DFT results

DD-RSH-CAM gives the Pd_Al defect in AgAlO₂ (silver aluminum oxide) (P6₃/mmc) (1 in 8) (remark: doubtful) a theoretical widest gap near the Fermi level of 2.072 eV and a theoretical gap between filled and empty levels of 2.072 eV. As measured, undoped AgAlO2 (Pna21) has a band gap of 2.95 eV (powder). PET-OMat-S (machine-learned potential) gives the neutral Fe_Ga defect in Fe-Co-Ga compound FeCo₂Ga₄ (I4/mmm) (28-atom cell, from the pure elements) a formation energy of 0.45 eV. HSE06 gives the neutral V_Si defect (3-fold site) in Si₆C₅Ge (C222) (48-atom cell) (remark: doubtful: the cell isn't fully relaxed) a theoretical widest gap near the Fermi level of 1.123 eV and a theoretical gap between filled and empty levels of 1.123 eV. PBEsol+D3(BJ) gives SrTe3 (P-421m) (remark: doubtful: the gap is so narrow that the bands may be inverted) a hole mass (harmonic mean over directions) of 0.263 m_e. PBEsol predicts that Zr substituting for Ta (next to 8 Co and 4 Ru) in Ta2Ru3Co3 (P-4m2) (1 in 8) has a substitution energy of 0.30 eV. r²SCAN gives the (100) surface of Fe-Co-Sn compound FeCoSn₄ (I422) (9.5 Å film) a density of states within about 0.2 eV of the Fermi level of 0.554 states/eV per atom, a spin polarisation near the Fermi level of -19.67 % and a largest spin moment on one atom of 2.707 μB. PBEsol predicts that the (100) surface of WRhNi6 (I4/mmm) (3.6 Å film) has a density of states within about 0.2 eV of the Fermi level of 1.382 states/eV per atom, a spin polarisation near the Fermi level of -40.45 % and a largest spin moment on one atom of 0.404 μB. AM05 predicts that the Zr_V defect in VSi₂ (vanadium silicide) (P3₂12) (1 in 9) has a density of states within about 0.4 eV of the Fermi level of 0.434 states/eV per atom. PBEsol+DMFT predicts that V₄FeS₄ (vanadium iron sulfide) (I4/m) has a largest lasting moment of a d shell in the paramagnet of 1.815 μB and a largest instantaneous moment of a d shell of 2.253 μB. r²SCAN gives RhAsTe(010) (Pca2₁) (12.3 Å film) an ionization energy of 5.06 eV. rev-vdW-DF2 gives beta-Cu₃Ti(100) (8.5 Å film) (remark: doubtful: it includes the strain energy of another functional's geometry) a surface energy of 1.94 J/m². r²SCAN+D3(BJ) predicts that the (001) surface of LiInSi2O6 (C2/c) (10.1 Å film) has a surface energy of 1.62 J/m². r²SCAN predicts that Y₂O₂Cl₅ (Cmmm) has a volume of 26.5 Å³ per atom. r²SCAN+D3(BJ) gives the (001) surface of BaIrAs2 (Cmcm) (6.8 Å film) a theoretical band gap of 0.00 eV. r²SCAN predicts that the (110) surface of Ta-Nb-Mo-Mn compound TaNbMoMn (P4mm) (11.0 Å film) (remark: doubtful: the cells may be in different spin or electronic states, so their differences needn't come from the stated change) has a work function of 4.55 eV. r²SCAN predicts that Ag₄GeSb₃Te₈ (R-3m) has a density of states within about 0.4 eV of the Fermi level of 0.274 states/eV per atom. r²SCAN gives CdBeSSe(11-20) (P3m1) (13.3 Å film) a theoretical band gap of 1.97 eV. r²SCAN+SOC gives the neutral Nb_Mo defect (next to 6 Se) in a sheet of Mo₄NbSSe₉ (30-atom cell, from the pure elements) (remark: doubtful: it includes the strain energy of another functional's geometry) a formation energy of -0.64 eV. r²SCAN+rVV10+SOC gives the (100) surface of La-Ga-Al compound LaGaAl₃ (I4mm) (6.4 Å film) a density of states within about 0.2 eV of the Fermi level of 0.273 states/eV per atom. r²SCAN predicts that a neutral H interstitial in In4NP2As (Pmm2) (32-atom cell, from the pure elements) has a formation energy of 0.50 eV. WC predicts that the Mn_Zr defect in c-Zr₃N₄ (1 in 12) (remark: doubtful: the moment doesn't fit the electron count, so bands are partly filled on this k-mesh) has a theoretical gap between filled and empty levels of 0.000 eV. LDA predicts that the (110) surface of VWMoRu (F-43m) (10.8 Å film) (remark: doubtful: it includes the strain energy of another functional's geometry) has a surface energy of 3.12 J/m². WC predicts that a vanadium-on-W substitution in monoclinic double perovskite WCoSr₂O₆ (1 in 4) has a net spin moment of the cell of 13 μB and a largest spin moment on one atom of 2.671 μB. PBEsol+SOC predicts that a neutral Ca vacancy in Ca3Al3Si2TaO14 (P321) (46-atom cell) has a net spin moment of the cell of 1.996 μB, a largest spin moment on one atom of 0.367 μB and a largest orbital moment on one atom, in size of 0.004 μB. r²SCAN+D3(BJ) predicts that a neutral Mg-on-S antisite in NaMgSO4F (C2/c) (32-atom cell, from the pure elements) (remark: doubtful: it includes the strain energy of another functional's geometry) has a formation energy of 6.55 eV. r²SCAN gives the neutral Liᵢ defect in ordered ScAs₀.₅Sb₀.₅ (P6₃/mmc) (32-atom cell) a density of states within about 0.4 eV of the Fermi level of 0.287 states/eV per atom. r²SCAN+rVV10+SOC predicts that the (100) surface of CaY₃Zr₂N₆ (calcium yttrium zirconium nitride) (C2/m) (21.3 Å film) has a density of states within about 0.2 eV of the Fermi level of 0.137 states/eV per atom. r²SCAN+SOC predicts that Be substituting for Ge in Hf5Ge3 (P63/mcm) (1 in 12) (remark: doubtful: it includes the strain energy of another functional's geometry) has a substitution energy of 1.56 eV. PET-OMat-S (machine-learned potential) gives the (110) surface of Co-Pt-Ni compound Co₃PtNi₂ (C2/m) (9.7 Å film) a surface energy of 2.34 J/m². PBEsol gives a (001)-oriented film of Fe₂AgS₃ (iron silver sulfide) (about 11 Å thick, with Se for the outermost S) (remark: doubtful) a mean distance to the nearest neighbour of 2.190 Å, a height between the outermost atoms of 9.704 Å and a distance from a replaced site to the nearest atom of the rest of the film of 2.303 Å. HSEsol gives the Fe_Mo defect (site 2 of 2) in Mo-Ru compound Mo₃Ru₅ (P-6m2) (8.33% Fe) a density of states within about 0.4 eV of the Fermi level of 0.688 states/eV per atom. r²SCAN predicts that the W_Bi defect in YCd₂BiO₆ (yttrium cadmium bismuth oxide) (R3) (1 in 4) has a lattice constant a of 5.682 Å, a lattice constant c of 14.84 Å, a mean distance from the doped site to its 6 nearest neighbours of 1.947 Å and a change in volume per atom of -0.559 %.